Simulation summary

Ag<sub>3</sub>Pt [P6<sub>3</sub>/mmc, no. 194], relaxed from Cmcm
functional: GGA-PBEsol
volume: 17.7 Å³/atom

ordered Mg<sub>0.125</sub>Cd<sub>0.75</sub>Zn<sub>0.125</sub>S [P-42m, no. 111]
functional: PET-OMat-S (machine-learned potential)
volume: 24.9 Å³/atom

Co<sub>10</sub>TiTa [Pmmm, no. 47]
functional: SevenNet-0 (machine-learned potential)
volume: 11.5 Å³/atom

MgCN<sub>2</sub> [R-3m, no. 166], -2% uniaxial strain parallel to [0001]
functional: vdW-DF-cx
volume: 11.0 Å³/atom

C<sub>8</sub>H<sub>6</sub>N<sub>2</sub>O<sub>2</sub>Te<sub>4</sub> [P-1, no. 2], +3% biaxial strain parallel to (010)
functional: rVV10
remark: doubtful: the cell isn't fully relaxed
volume: 15.2 Å³/atom

Ga<sub>2</sub>Ru<sub>3</sub>V<sub>3</sub> [R3m, no. 160]
functional: GGA-PBEsol
volume: 13.2 Å³/atom

GaPt<sub>2</sub>Pu<sub>2</sub> [P4/mbm, no. 127]
functional: LDA
remark: not the ground state
volume: 19.9 Å³/atom

LiCdI3 [C2/m], +0.8% uniaxial strain along [100]
functional: rev-vdW-DF2
volume: 37.4 Å³/atom

MnSeO4 [Cmcm], -1.5% biaxial strain in the (001) plane
functional: r²SCAN
volume: 13.0 Å³/atom
observed: unstrained MnSeO4 (Pnma): volume = 13.39 Å³/atom (diffraction)

PbIn<sub>6</sub>Sr<sub>2</sub> [P-3m1, no. 164]
functional: r²SCAN+rVV10+SOC
volume: 28.8 Å³/atom

BaAs<sub>2</sub>O<sub>6</sub> [C2/c, no. 15]
functional: GGA-PBEsol
volume: 14.1 Å³/atom

Ir<sub>2</sub>Co<sub>4</sub>TaTi [Pmm2, no. 25]
functional: PET-OMat-S (machine-learned potential)
volume: 12.9 Å³/atom

tetragonal UFe4C4 [I4/m]
functional: GGA-PBEsol
volume: 9.8 Å³/atom

C<sub>12</sub>H<sub>4</sub>Cl<sub>4</sub>S<sub>4</sub> [P2<sub>1</sub>/c, no. 14], at a pressure of 3 GPa
functional: HSE06+D3(BJ)
volume: 12.6 Å³/atom
observed: C12H4Cl4S4 (P21/c) at ambient pressure: volume = 14.94 Å³/atom (123 K, diffraction)

Pb2Sn2MgCdS6 [C2]
functional: GGA-PBEsol
volume: 22.8 Å³/atom

B<sub>7</sub>N<sub>3</sub>P<sub>3</sub>As [Imm2, no. 44], at a pressure of 8 GPa
functional: HSE06
volume: 8.9 Å³/atom

C<sub>13</sub>H<sub>11</sub>Br<sub>2</sub>N<sub>2</sub>Sb [Cm, no. 8], +2% biaxial strain parallel to (001)
functional: r²SCAN
volume: 13.3 Å³/atom
observed: unstrained C13H11Br2N2Sb (Cm): volume = 12.23 Å³/atom (120 K, diffraction)

LaAlSiO [P63mc]
functional: GGA-PBEsol
volume: 19.3 Å³/atom

V2Cu3Ni3 [Pmmm], +2.4% uniaxial strain along [010]
functional: PET-OMat-S (machine-learned potential)
remark: doubtful: it relaxed to a cell whose proportions differ from the given one's by over 8%
volume: 12.1 Å³/atom

Sn3Ge5 [R3m]
functional: r²SCAN
volume: 27.4 Å³/atom

PuGe [Pnma, no. 62]
functional: GGA-PBEsol
volume: 22.1 Å³/atom

bcc Fe, -1.6% uniaxial strain parallel to [111]
functional: LDA
volume: 10.4 Å³/atom
observed: unstrained Fe (Im-3m): volume = 11.78 Å³/atom (298 K, diffraction)

Pt<sub>3</sub>NiSi<sub>8</sub> [Pm-3m, no. 221], +2.4% biaxial strain parallel to (110)
functional: AM05
volume: 15.4 Å³/atom

C<sub>18</sub>H<sub>12</sub>Br<sub>4</sub> [P-1, no. 2], at a pressure of 8 GPa
functional: r²SCAN+D3(BJ)
volume: 9.4 Å³/atom